| compound | space group | system | theory | remark | bulk modulus [GPa] | measured |
|---|---|---|---|---|---|---|
| Al2MoO6 | P42/mnm | - | GGA-PBE | - | 207 | - |
| rocksalt lutetium monotelluride | Fm-3m | - | GGA-PBE | - | 66 | - |
| La4InSnSi4 | P4/m | on the lattice of La4InSnGe4 | GGA-PBE | - | 51 | - |
| YGe2SbTe5 | P3m1 | on the lattice of ScGe2SbTe5 | rVV10 | - | 48 | - |
| PtAu | R-3m | - | GGA-PBE | - | 192 | - |
| VSiC2 | P63mc | - | PET-MAD-S 1.6 (machine-learned potential) | - | 217 | - |
| Ge3As4 | P-43m | - | LDA | - | 59 | - |
| NiCu3 | Pm-3m | - | PW91 | - | 161 | - |
| CsRbNaScF6 | P4/nmm | - | PET-MAD-S 1.6 (machine-learned potential) | - | 42 | - |
| YInN2 | P4/mmm | on the lattice of YScN2 | PET-MAD-S 1.6 (machine-learned potential) | - | 200 | - |
| V2SnSiO8 | Imm2 | - | MACE-MPA-0 (machine-learned potential) | - | 225 | - |
| fcc iridium | Fm-3m | - | GGA-PBEsol | - | 391 | bulk modulus = 355 GPa |
| InAlAsSb | Pmm2 | - | GGA-PBE | - | 48 | - |
| lead(II) oxide | Fm-3m | - | MACE-MPA-0 (machine-learned potential) | - | 94 | PbO (massicot, Pbcm): bulk modulus = 22.7 GPa (single crystal, isothermal, single-crystal XRD compression) |
| CdHgZnTe3 | Cc | - | PET-OMat-S (machine-learned potential) | - | 36 | - |
| Sn3Ge2Si | Cm | - | GFN1-xTB (tight binding) | - | 66 | - |
| L12 Pd3Fe | Pm-3m | - | SevenNet-0 (machine-learned potential) | - | 160 | bulk modulus = 183 GPa (atomically ordered cubic (Cu3Au type), high-pressure powder neutron diffraction) |
| SnZrO3 | Pm-3m | at 5 GPa | GGA-PBEsol | - | 191 | - |
| NaCl-type gallium phosphide | - | - | GFN1-xTB (tight binding) | - | 80 | GaP (F-43m): bulk modulus = 88.7 GPa |
| titanium dioxide | C2/c | - | PET-MAD-S 1.6 (machine-learned potential) | - | 33 | TiO2 (rutile, P42/mnm): bulk modulus = 210.6 GPa (298 K, Reuss value from single-crystal elastic constants) |
| YGaN2 | R-3m | - | AM05 | doubtful: the cell is unstable against strain in DFT | 181 | - |
| HfGeSi2O8 | P1 | - | MACE-MPA-0 (machine-learned potential) | - | 204 | - |
| Cd3SeTe2 | I-4m2 | - | GGA-PBE | - | 40 | - |
| Ir2PtCoSi4 | Pm | - | MACE-MPA-0 (machine-learned potential) | - | 199 | - |
| Mg2LaTaO6 | R-3 | - | MACE-MPA-0+D3(BJ) (machine-learned potential) | - | 151 | - |
| Ge3C | Pmn21 | - | GGA-PBE | - | 88 | - |
| ordered Ga0.5Al0.5N | P3m1 | on the lattice of InAlN2 | SevenNet-l3i5 (machine-learned potential) | - | 97 | - |
| Al2AsSb | P-4m2 | - | GGA-PBEsol | - | 62 | - |
| CdMgSSe | Pmm2 | - | r²SCAN+rVV10 | - | 57 | - |
| NbWAl10 | P312 | - | MACE-MPA-0 (machine-learned potential) | - | 143 | - |
| GeTi2O6 | C2 | - | MACE-MPA-0 (machine-learned potential) | - | 19 | - |
| MnZnOS | P3m1 | - | SevenNet-l3i5 (machine-learned potential) | - | 76 | - |